Computed values

[PBEsol] In1 N7 Sc6 [R-3m, #166], at 6 GPa: cell length a = 3.160 angstrom, lattice parameter c = 53.84 angstrom, ρ_calc = 5.164 g/cm³, mean NN distance = 2.222 angstrom
[PBE+U] F6 Fe1 Rb2 Tl1 [Fm-3m, #225]: cell length a = 9.232 angstrom
[r2SCAN] ordered W0.5Mo0.5N [Pmc21, #26], under biaxial strain of +1.5% in the (100) plane: cell length a = 2.829 angstrom, cell length b = 5.089 angstrom, lattice parameter c = 5.743 angstrom, ρ_calc = 12.36 g/cm³, mean NN distance = 2.177 angstrom, minimum distance from Mo to its nearest neighbors = 2.208 angstrom
[PBEsol] wurtzite ZnO [P63mc]: cell length a = 3.232 angstrom, lattice parameter c = 5.217 angstrom, ρ_calc = 5.727 g/cm³, mean NN distance = 1.970 angstrom [observed: a = 3.249 Å, density = 5.66 g/cm³ (hexagonal)]
[PBE] InAlO3 [R3c]: cell length a = 5.195 angstrom, lattice parameter c = 13.50 angstrom, ρ_calc = 5.993 g/cm³, mean NN distance = 1.951 angstrom
[PBE] Ca1 O4 Zn3 [Amm2, #38]: cell length a = 3.408 angstrom, cell length b = 7.996 angstrom, lattice parameter c = 8.360 angstrom, ρ_calc = 4.377 g/cm³, mean NN distance = 2.011 angstrom
[PBE] ordered GaP0.5Sb0.5 [R3m, #160], under biaxial strain of -3.6% in the (11-20) plane: cell length a = 4.063 angstrom, lattice parameter c = 39.22 angstrom, ρ_calc = 5.043 g/cm³, mean NN distance = 2.430 angstrom, minimum distance from Ga to its nearest neighbors = 2.328 angstrom, longest Ga–neighbour distance in the first coordination sphere = 2.619 angstrom
[PBEsol] As3 Ga1 In3 Sb1 [Amm2, #38]: cell length a = 4.310 angstrom, cell length b = 8.629 angstrom, lattice parameter c = 12.20 angstrom, ρ_calc = 5.566 g/cm³, mean NN distance = 2.603 angstrom
[PBEsol] As1 P1 Sn1 Zn1 [I212121, #24]: cell length a = 5.710 angstrom, cell length b = 5.738 angstrom, lattice parameter c = 11.52 angstrom, ρ_calc = 5.104 g/cm³, mean NN distance = 2.428 angstrom, minimum distance from As to its nearest neighbors = 2.448 angstrom
[PBEsol] ordered In1.5Ga0.5O3 [R32, #155], under biaxial strain of +1.5% in the (10-10) plane: cell length a = 5.359 angstrom, lattice parameter c = 28.96 angstrom, ρ_calc = 6.959 g/cm³, mean NN distance = 2.058 angstrom, minimum distance from In to its nearest neighbors = 2.108 angstrom, longest In–neighbour distance in the first coordination sphere = 2.326 angstrom
[rev-vdW-DF2] CrTaS2Se2 [P3m1]: cell length a = 3.265 angstrom, lattice parameter c = 12.36 angstrom, ρ_calc = 6.625 g/cm³, mean NN distance = 2.436 angstrom, minimum distance from Cr to its nearest neighbors = 2.336 angstrom, longest Cr–neighbour distance in the first coordination sphere = 2.458 angstrom
[PBE] O4 Ru1 W1 [Cmmm, #65]: cell length a = 6.817 angstrom, cell length b = 6.909 angstrom, lattice parameter c = 2.830 angstrom, ρ_calc = 8.693 g/cm³, mean NN distance = 1.977 angstrom, minimum distance from Ru to its nearest neighbors = 2.027 angstrom
[PBEsol] bismuth oxytelluride (Bi2O2Te) [I4/mmm, #139]: cell length a = 3.969 angstrom, lattice parameter c = 12.62 angstrom, ρ_calc = 9.650 g/cm³, mean NN distance = 2.549 angstrom [observed: a = 3.98, c = 12.7 Å (tetragonal layered)]
[PBE] Ca4 O5 Zn1 [I4/mmm, #139]: cell length a = 3.384 angstrom, lattice parameter c = 23.49 angstrom, ρ_calc = 3.774 g/cm³, mean NN distance = 2.274 angstrom, minimum distance from Zn to its nearest neighbors = 2.182 angstrom, longest Zn–neighbour distance in the first coordination sphere = 2.393 angstrom
[PBEsol] Sr5As3H [P63/mcm]: cell length a = 8.891 angstrom, lattice parameter c = 6.996 angstrom, ρ_calc = 4.603 g/cm³, mean NN distance = 2.994 angstrom [observed: a = 8.917, c = 7.302 Å (diffraction)]
[PBEsol] ordered Hf0.5Zr0.5O2 [Pmmn, #59], uniaxial strain ε = -1.6% along [100]: cell length a = 3.512 angstrom, cell length b = 3.604 angstrom, lattice parameter c = 10.32 angstrom, ρ_calc = 8.482 g/cm³, mean NN distance = 2.060 angstrom, minimum distance from Zr to its nearest neighbors = 2.058 angstrom